DFT results

tetragonal scheelite VBiO₄, P_Bi defect, 1 in 4
functional: RS-DDH
computed widest gap in the density of states around E_F: 3.076 eV
computed energy gap between occupied and unoccupied states: 3.076 eV

(112̄0)-oriented BiCoTlCl₆ surface in P312, 6.7 Å film
functional: DFT (PBEsol)
net magnetic moment μ: 0.33 μ_B/atom

UCs₂I₅Br in I4mm
functional: DFT (r2SCAN)
formation energy per atom: -1.71 eV atom⁻¹

Ti3Nb3Ir2 in R32, neutral Ir-on-Ti antisite, 32-atom cell, from the pure elements
functional: DFT (r2SCAN)
ΔE_f: -0.30 eV

CuAgCs₂O₄ in Amm2
functional: hybrid DFT (HSE06)
computed lowest direct band-gap energy E_dir: 3.221 eV

Cr₂VNb₅ in C2
functional: DFT (PBEsol)
density of states N(E) averaged over approximately E_F ± 0.4 eV: 1.125 states/eV per atom
arithmetic mean of the Voigt and Reuss shear moduli: 34.88 GPa
E_VRH: 98.82 GPa
maximum zone-centre vibrational frequency of the computational cell: 267.0 1/cm
alloy formation enthalpy from the Immm parent compounds V₃Cr and Nb₃Cr: 23.21 meV atom⁻¹
ν (Hill average): 0.416

(112̄0)-oriented AlZnPS surface in R3m, 5.7 Å film
functional: r2SCAN+D3(BJ)-ATM
CBM depth below vacuum: 4.36 eV

(101)-oriented scheelite-type VYO₄ surface, 4.6 Å film
functional: r2SCAN+rVV10
ionisation energy: 7.26 eV

AlZr₃C₂ MAX phase, O_C defect, 1 in 12
functional: MACE-MPA-0 (machine-learned potential)
ΔE_sub: -3.30 eV

Mg₂GeO₄ in Fd3̄m
functional: SevenNet-l3i5 (machine-learned potential)
mean atomic volume: 10.4 Å3/atom
experiment: volume 10.01 Å³/atom (diffraction)

LaCr2Si2C in P4/mmm
functional: PBEsol+DMFT
maximum dynamically screened moment of a d shell in the paramagnetic state: 0.602 μ_B
instantaneous d-shell moment (maximum over sites): 1.971 μ_B

GaTl₂LiF₆ in P3̄m1
functional: MN12-SX
computed widest gap in the density of states around E_F: 5.971 eV
computed energy gap between occupied and unoccupied states: 5.971 eV

Cu₂GeS₃ in Fdd2, Se_S defect (site 1 of 3), 1 in 12
functional: DFT (r2SCAN)
lattice parameter a: 7.501 Å
lattice constant b: 22.51 Å
unit-cell parameter c: 10.53 Å
average nearest-neighbor distance at the 4-coordinate dopant site: 2.381 Å
change in cell volume per atom: 1.433 %

Cd5SSe4 in I-4
functional: DFT (PBEsol)
computed lowest direct band-gap energy E_dir: 0.575 eV

GaSc₂Y₃Se₆ in Cm
functional: AM05
density of states N(E) averaged over approximately E_F ± 0.4 eV: 0.466 states/eV per atom
alloy formation enthalpy from the R3m parent compounds YScSe₂ and YGaSe₂: 18.04 meV atom⁻¹

YPd6Ga4 in P-6m2, neutral Y-on-Pd antisite (4-fold site), 33-atom cell
functional: hybrid DFT (HSE06)
density of states N(E) averaged over approximately E_F ± 0.4 eV: 0.316 states/eV per atom

Sn₂RhCa in Cmcm
functional: SCAN+rVV10
density of states N(E) averaged over approximately E_F ± 0.2 eV: 0.388 states/eV per atom

(100)-oriented VNbB surface in I4/mmm, 8.2 Å film
functional: hybrid DFT (HSE06)
WF: 3.91 eV

B₂PSb in R3m, Si_P defect (site 2 of 2), 1 in 18
functional: DFT (r2SCAN)
remark: doubtful
ΔE_sub: 0.44 eV

In2Te5 in C2/m, sheet, 3 layers
functional: DFT (LDA)
ionisation energy: 5.07 eV

MgY3Ir2RhZn2 in Amm2, (010) surface, 12.3 Å film
functional: DFT (PBEsol)
WF: 3.06 eV

BiAu, (001) film, about 12 Å thick
functional: DFT (PBEsol)
density of states N(E) averaged over approximately E_F ± 0.2 eV: 0.482 states/eV per atom

Mn2Pd6Ag in C2/m, (001) surface, 7.8 Å film
functional: DFT (r2SCAN)
remark: not the ground state
mean NN distance: 2.673 Å
slab thickness between the outermost nuclei: 6.778 Å
shortest interatomic contact: 2.657 Å

Zn₂GeTe₄ in C2
functional: evGW0@PBEsol
computed band-gap energy: 0.71 eV